Task: estimate the DFT-PBEsol result for trigonal InAlN$_2$ [P3m1] (under biaxial strain of -1.2% in the (10-10) plane).
Answer: shear modulus (Hill average) 74.60 GPa, Young's modulus (Hill average) 195.6 GPa, energy relative to the unstrained cell 3.737 meV/atom, mean in-plane stress, positive in tension -3.837 GPa and Poisson's ratio (Hill average) 0.311

Task: estimate the SevenNet-l3i5 (machine-learned potential) result for PbAl2C2 [P-3m1].
Answer: elastic constant C44 16.80 GPa, Poisson's ratio (Hill average) 0.332, longitudinal speed of sound in a polycrystal 5.002 km/s, transverse speed of sound in a polycrystal 2.507 km/s and elastic Debye temperature 341.1 K

Measurements on Pt (Fm-3m) find a band gap of 0 eV (a metal, no gap).
Q: What does PBEsol+SOC give for Pt [Fm-3m]?
A: The computed band gap is 0.00 eV.

Q: What does DFT-r2SCAN give for tetragonal In$_2$AlN$_3$ [I-4m2]?
A: The mean electron mass is 0.12 electron masses.

Q: What does DFT-PBE give for orthorhombic NbMoN$_2$ [Imm2]?
A: The volume is 10.5 Å³ per atom.

Task: estimate the DFT-PBEsol result for α-BeSO$_4$ (under biaxial strain of +2.4% in the (001) plane).
Answer: bulk modulus 29 GPa

Q: What does DFT-PBEsol give for BeZnS2 [P-4m2] (-1.2% uniaxial strain along [001])?
A: The volume is 16.5 Å³ per atom.

Q: What does DFT-PBEsol give for cubic Na$_3$LiBr$_4$ [Pm-3m]?
A: The density is 3.317 g/cm³, the mean distance to the nearest neighbour is 2.914 Å, the lattice constant a is 5.828 Å, the mean distance from Na to its 6 nearest neighbours is 2.914 Å and the mean distance from Li to its 6 nearest neighbours is 2.914 Å.

Task: estimate the AM05 result for tetragonal Ru$_3$Mo [P4/mmm] (lattice parameters set to W$_3$Mo values).
Answer: net moment 0.00 μB per atom

Measurements on unstrained LiCl (Fm-3m) find a volume of 17.00 Å³/atom (diffraction).
Q: What does DFT (LDA) give for rock-salt LiCl [Fm-3m] (-1.5% biaxial strain in the (110) plane)?
A: The volume is 15.1 Å³ per atom.

Task: estimate the DFT-PBEsol result for AlB2-type ScB2 [P6/mmm] (at 20 GPa) (remark: without LO-TO splitting).
Answer: top optical phonon 869 cm⁻¹

Q: What does DFT-PBE give for cubic K$_3$LiBr$_4$ [Pm-3m]?
A: The volume is 34.6 Å³ per atom.

Q: What does MACE-MPA-0 (machine-learned potential) give for trigonal TiAgGa$_2$ [P3m1]?
A: The energy of formation is -0.06 eV per atom.

Task: estimate the SevenNet-0 (machine-learned potential) result for GaAlN2 [P3m1].
Answer: volume 11.2 Å³ per atom

Task: estimate the WC result for tetragonal Si$_2$GeSn [P-4m2] (+2% (001) biaxial strain, out-of-plane dimension fixed).
Answer: energy relative to the unstrained cell 9.278 meV/atom and mean in-plane stress, positive in tension 2.858 GPa

Measurements on unstrained GaP (F-43m) find a volume of 20.24 Å³/atom (diffraction).
Task: estimate the PBE+D3(BJ) result for zinc-blende GaP (under biaxial strain of +2.4% in the (001) plane).
Answer: volume 21.1 Å³ per atom

Measurements on PdTe (P63/mmc) find a resistivity of 61.7 μΩ cm (NiAs-type hexagonal, single crystal, 300 K, four-probe resistivity) and an electron–phonon coupling constant of 0.7 (polycrystal, by McMillan's formula, McMillan formula from Tc and a Debye temperature of 200 K).
Q: What does DFT-PBEsol give for kotulskite (PdTe) [P6$_3$/mmc]?
A: The resistivity from phonons at 300 K (in the basal plane) is 25.27 μΩ cm, the resistivity from phonons at 300 K (along c) is 16.86 μΩ cm, the electron-phonon coupling constant λ is 0.641 and the electrons' mean free path at 300 K is 5.591 nm.

Task: estimate the PET-OMAD-S (machine-learned potential) result for trigonal Al$_2$BP$_3$ [P3m1].
Answer: volume 17.4 Å³ per atom

Q: What does PET-OMAD-S (machine-learned potential) give for InBP2 [R3m]?
A: The elastic constant C44 is 45.21 GPa, the Poisson's ratio (Hill average) is 0.283, the Vickers hardness (empirical estimate) is 6.707 GPa, the longitudinal speed of sound in a polycrystal is 5.784 km/s, the transverse speed of sound in a polycrystal is 3.180 km/s and the elastic Debye temperature is 404.7 K.

Experimentally, Si0.5Ge0.5 (alloy, amorphous) has an optical gap of 1.43 eV (film, hydrogenated a-Si,Ge:H, about 50 at.% Ge, magnetron sputtered, Tauc plot).
Task: estimate the PBE0@PBE result for SiGe [P-3m1] (+1.2% uniaxial strain along [0001]).
Answer: computed band gap 1.26 eV

Q: What does DFT-r2SCAN give for tetragonal TiSb$_2$ [I4/mcm] (under biaxial strain of +1.5% in the (001) plane)?
A: The energy relative to the unstrained cell is 5.715 meV/atom and the mean in-plane stress, positive in tension is 2.684 GPa.

Task: estimate the HSE06@PBE result for tetragonal B$_2$AsSb [P-4m2] (under biaxial strain of +2.4% in the (001) plane).
Answer: computed smallest direct gap 1.094 eV

In the lab, Ni2Si (orthorhombic, Pnma) shows a resistivity of 25 μΩ cm (approximate).
Q: What does DFT-PBEsol give for Ni2Si [I4/mmm]?
A: The resistivity from phonons at 300 K (in the basal plane) is 6.429 μΩ cm, the resistivity from phonons at 300 K (along c) is 3.681 μΩ cm, the electron-phonon coupling constant λ is 0.193 and the electrons' mean free path at 300 K is 20.20 nm.

Q: What does DFT-PBEsol give for B1 MgSe (uniaxial [110] strain of -1.5%)?
A: The Poisson's ratio (Hill average) is 0.225, the longitudinal speed of sound in a polycrystal is 5.467 km/s, the transverse speed of sound in a polycrystal is 3.258 km/s and the elastic Debye temperature is 395.1 K.

When ZrN (Fm-3m) is measured, the C44 is 138 GPa (rock salt), the Poisson's ratio is 0.25 and the Debye temperature is 515 K (B1, calorimetric, computed per mole of metal atoms only, low-temperature specific heat).
Task: estimate the DFT-PBEsol result for rock-salt ZrN [Fm-3m].
Answer: elastic constant C44 123.8 GPa, Poisson's ratio (Hill average) 0.253, longitudinal speed of sound in a polycrystal 8.074 km/s, transverse speed of sound in a polycrystal 4.641 km/s and elastic Debye temperature 673.8 K

Q: What does DFT-PBEsol give for rhombohedral Ga$_3$AlP$_4$ [R3m]?
A: The transverse speed of sound in a polycrystal is 3.722 km/s and the elastic Debye temperature is 451.9 K.

Q: What does DFT-r2SCAN give for hexagonal ZrNbN$_2$ [P-6m2]?
A: The computed band gap is 0.00 eV.

Q: What does PET-OMAD-S (machine-learned potential) give for trigonal CdPbSnSe$_3$ [P3m1] (remark: without LO-TO splitting)?
A: The top optical phonon is 167 cm⁻¹.

In experiments on HfC (Fm-3m) at ambient pressure, the resistivity is 37 μΩ cm (295 K, handbook value).
Task: estimate the DFT-r2SCAN result for NaCl-type HfC (8 GPa).
Answer: resistivity at 300 K 11.6 μΩ cm

Task: estimate the PET-OMAD-S+D3(BJ) (machine-learned potential) result for antifluorite Be$_2$C (uniaxial [111] strain of +1.6%).
Answer: energy relative to the unstrained cell 2.305 meV/atom and uniaxial stress, positive in tension 6.935 GPa

Task: estimate the PET-OMAD-S (machine-learned potential) result for GaBP2 [P-4m2].
Answer: energy of formation -0.22 eV per atom

Experimentally, AlRu (Pm-3m) has a volume of 13.39 Å³/atom (diffraction).
Q: What does DFT-PBE give for hexagonal AlRu [P6$_3$/mmc]?
A: The volume is 14.1 Å³ per atom.